* Sn in Fm-3m: DFT-PBE volume 28.2 A^3/atom [experiment: Sn (I41/amd): volume = 27.06 Å³/atom (298 K, diffraction)]
* TaTi2VSi4 in Pmm2, no. 25, at a pressure of 16 GPa: DFT-PBEsol longest Si bond length in the first coordination shell 2.805 angstrom, ΔV/V0 -8.300 %
* TiSnS4 in Imma, +0.5% uniaxial strain along [001]: DFT (LDA) volume 20.4 A^3/atom
* PtNiGeSi in Pm, no. 6: DFT-PBE minimum distance from Pt to its nearest neighbors 2.444 angstrom, longest Pt bond length in the first coordination shell 2.967 angstrom
* Hf3Nb3CrN7 in Cm: DFT-PBE (remark: doubtful: it includes the strain energy of another functional's geometry) formation energy per atom -1.38 eV/atom
* CoAl3 in P4/mmm, +2.4% biaxial strain in the (001) plane: MEAM (force field) volume 14.4 A^3/atom
* InGaO3 in Cm, no. 8, +1.6% strain applied along the [001] axis: DFT-PBEsol electron effective mass 0.18 m_0
* HgCd3S2Te2 in P3m1, no. 156: Stillinger-Weber (force field) VRH shear modulus G 23.20 GPa, VRH Young's modulus 60.29 GPa, elastic stiffness constant C11 79.72 GPa, elastic stiffness constant C12 35.34 GPa, elastic stiffness constant C13 32.66 GPa, elastic stiffness constant C33 90.16 GPa
* CdI2-type ferrous bromide, uniaxial [11-20] strain of +2%, laterally clamped: r2SCAN+rVV10 net magnetic moment μ 1.33 μB per atom [experiment: unstrained FeBr2 (P-3m1): saturation moment per atom = 1.416 μB (in a saturating field, 4.2 K, magnetization above the metamagnetic transition at 3.15 T)]
* AgNi5Sn2 in Pm, no. 6: MACE-MPA-0 (machine-learned potential) lowest Γ-point phonon frequency excluding acoustic modes (imaginary reported as negative) 82.94 cm⁻¹
* Ta2MoCo9 in R3m, no. 160, ε_biax = -1.6% in the (0001) plane: DFT (LDA) volume 10.9 A^3/atom
* 4H-gallium(II) selenide, ε_biax = +2.4% in the (0001) plane: r2SCAN+D3(BJ)-ATM strain energy 10.44 meV atom⁻¹, average in-plane stress (tensile positive) 2.703 GPa